{"compound": "ordered Sn₀.₅Ge₀.₅Se", "space_group": "No. 31", "method": "GLLB-SC", "remark": "doubtful", "electron effective mass m* [mₑ]": 0.24}
{"compound": "anatase TiO2", "space_group": "I41/amd", "method": "SevenNet-0+D3(BJ) (machine-learned potential)", "remark": "without LO-TO splitting", "highest Γ-point phonon frequency [1/cm]": 563, "experiment": "highest zone-centre phonon = 639 cm⁻¹ (anatase, powder, Raman)"}
{"compound": "NiCoFe₂", "space_group": "No. 225", "system": "P = 6 GPa", "method": "PBEsol", "lattice parameter a [angstrom]": 5.557, "mass density [g/cm3]": 8.877, "nearest-neighbor distance averaged over all atoms [angstrom]": 2.406}
{"compound": "cubic Pt₃Al", "method": "SevenNet-0 (machine-learned potential)", "remark": "without LO-TO splitting", "highest Γ-point phonon frequency [1/cm]": 150}
{"compound": "ordered InSe₀.₅S₀.₅", "space_group": "No. 187", "method": "SevenNet-l3i5+D3(BJ) (machine-learned potential)", "frequency of the lowest Γ-point optical mode (negative values denote imaginary frequencies) [1/cm]": 18.98}
{"compound": "ordered Hf₀.₂Zr₀.₈O₂", "space_group": "No. 166", "method": "PBEsol", "electron effective mass m* [mₑ]": 0.85}
{"compound": "Sn₆Mn₆Sc", "space_group": "No. 191", "method": "LDA", "net magnetization [Bohr magnetons per atom]": 0.9}
{"compound": "ScGe2SbS5", "space_group": "P3m1", "method": "HSE06", "theoretical bandgap [eV]": 1.1}
{"compound": "VTa₃O₁₀", "space_group": "No. 99", "method": "PET-OMat-S (machine-learned potential)", "remark": "without LO-TO splitting", "highest Γ-point phonon frequency [1/cm]": 1037}
{"compound": "Al₇CuMo₂Ta", "space_group": "No. 8", "method": "PET-OMAD-S (machine-learned potential)", "compression modulus [GPa]": 143}
{"compound": "ScLuLa₂O₆", "space_group": "No. 187", "method": "HSE06", "theoretical bandgap [eV]": 4.9}
{"compound": "titanium orthosilicate (TiSiO₄)", "space_group": "No. 3", "system": "uniaxial strain ε = +1.5% along [010]", "method": "PBEsol", "atomic volume [Å³ per atom]": 16}
{"compound": "SnHfO₄", "space_group": "No. 65", "system": "+1% [001] uniaxial strain, lateral dimensions fixed", "method": "PET-OMat-S (machine-learned potential)", "frequency of the lowest Γ-point optical mode (negative values denote imaginary frequencies) [1/cm]": 86.51}
{"compound": "AgIr3Ni2", "space_group": "P3m1", "method": "PBEsol", "net magnetization [Bohr magnetons per atom]": 0.3}
{"compound": "VHfO₄", "space_group": "No. 166", "method": "PBEsol", "E_f [eV per atom]": -2.8}
{"compound": "CaFCl", "space_group": "No. 129", "method": "MACE-MPA-0 (machine-learned potential)", "atomic volume [Å³ per atom]": 17, "experiment": "volume = 17.23 Å³/atom (diffraction)"}
{"compound": "Al₄Cu₃Ni", "space_group": "No. 47", "system": "uniaxial strain ε = +3.6% along [100]", "method": "TPSS", "theoretical bandgap [eV]": 0.0}
{"compound": "L12 NiPt3", "space_group": "Pm-3m", "method": "r²SCAN", "near-Fermi-level density of states (DOS, window half-width ≈ 0.2 eV) [states/eV per atom]": 1.327, "near-EF spin polarization [%]": -47.57, "largest atomic spin magnetic moment [μB]": 1.049}
{"compound": "1T-hafnium diselenide", "method": "rev-vdW-DF2", "reciprocal of the direction-averaged inverse hole effective mass [mₑ]": 0.253}
{"compound": "HfEr", "space_group": "No. 187", "method": "PET-OMat-S (machine-learned potential)", "compression modulus [GPa]": 67}
{"compound": "ordered Sn₀.₂₅Ge₀.₇₅S₀.₅Se₀.₅", "space_group": "No. 6", "system": "biaxially strained by +2.4% in the (001) plane, cell otherwise fixed", "method": "PBE0@PBE", "theoretical min. direct gap [eV]": 2.159}
{"compound": "Sn2SiGeO8", "space_group": "Pmmm", "system": "+1% uniaxial strain along [100], other dimensions held", "method": "r²SCAN", "electron effective mass m* [mₑ]": 0.25}
{"compound": "ordered In₀.₂₅Ga₀.₇₅Sb₀.₇₅As₀.₂₅", "space_group": "No. 156", "method": "r2SCAN+rVV10", "near-Fermi-level density of states (DOS, window half-width ≈ 0.2 eV) [states/eV per atom]": 0.043}
{"compound": "ZnHg₂Be", "space_group": "No. 4", "system": "-1.5% [001] uniaxial strain, lateral dimensions fixed", "method": "PBEsol", "near-Fermi-level density of states (DOS, window half-width ≈ 0.2 eV) [states/eV per atom]": 0.281, "strain energy Es [meV atom⁻¹]": 0.782, "stress along the uniaxial loading direction (positive for tension) [GPa]": -0.744}
{"compound": "CoMgF₄", "space_group": "No. 65", "method": "PBEsol", "frequency of the lowest Γ-point optical mode (negative values denote imaginary frequencies) [1/cm]": 71.49}
{"compound": "ordered MgIn₀.₅Al₁.₅O₄", "space_group": "No. 8", "system": "(100)-plane biaxial strain: -1.6%", "method": "PBEsol", "lattice parameter a [angstrom]": 16.97, "b-axis length [angstrom]": 3.125, "cell length c [angstrom]": 5.447, "mass density [g/cm3]": 4.307, "nearest-neighbor distance averaged over all atoms [angstrom]": 1.901, "shortest Al–neighbor distance in the first coordination shell [angstrom]": 1.798}
{"compound": "WReSe4", "space_group": "P-6m2", "method": "rev-vdW-DF2", "net magnetization [Bohr magnetons per atom]": 0.1}
{"compound": "zinc silicon nitride (ZnSiN₂)", "space_group": "No. 156", "method": "revPBE+D3(BJ)", "theoretical bandgap [eV]": 0.9}
{"compound": "Mo5Ag", "space_group": "P2/m", "method": "MACE-MPA-0 (machine-learned potential)", "atomic volume [Å³ per atom]": 16}
{"compound": "PdFe", "space_group": "Pm-3m", "method": "r²SCAN", "remark": "not the ground state", "atomic volume [Å³ per atom]": 14}
{"compound": "zinc-blende SiGe", "space_group": "F-43m", "method": "GFN1-xTB (tight binding)", "atomic volume [Å³ per atom]": 23}
{"compound": "Sr2TiTaO6", "space_group": "P4/mmm", "system": "+3% uniaxial strain along [100]", "method": "MACE-MPA-0 (machine-learned potential)", "atomic volume [Å³ per atom]": 13}